Simulation summary

MgZr (P-6m2)
functional: r2SCAN meta-GGA
volume: 22.2 Å³ per atom

AlSb (Cmcm)
functional: DFT (PBEsol)
density of states within about 0.2 eV of the Fermi level: 0.336 states/eV per atom

CdMg2ZnO4 (Pm), under +3.38% shear between [010] and [001]
functional: MACE-MPA-0 (machine-learned potential)
energy relative to the unstrained cell: 1.448 meV/atom
shear stress: 1.040 GPa

AgInAu2Sn (P3m1), -2.4% biaxial strain in the (10-10) plane
functional: PET-OMat-S (machine-learned potential)
energy relative to the unstrained cell: 0.760 meV/atom
mean in-plane stress, positive in tension: -0.252 GPa

Au (Fm-3m)
functional: DFT (PBE)
volume: 17.9 Å³ per atom
experimental value: volume 16.96 Å³/atom (diffraction)

CsP4F13 (I-4), on the lattice of CsAs4F13
functional: DFT (PBEsol)
remark: without LO-TO splitting
highest zone-center phonon: 817 cm⁻¹

ScNbN2O (Cmmm), -1% [010] uniaxial strain
functional: DFT (PBE)
static dielectric constant: 37.0

InAlPI (P4mm), with the lattice vectors of InGaPI
functional: SCAN
density of states within about 0.2 eV of the Fermi level: 0.334 states/eV per atom
mean Fermi velocity: 5.988 10⁵ m/s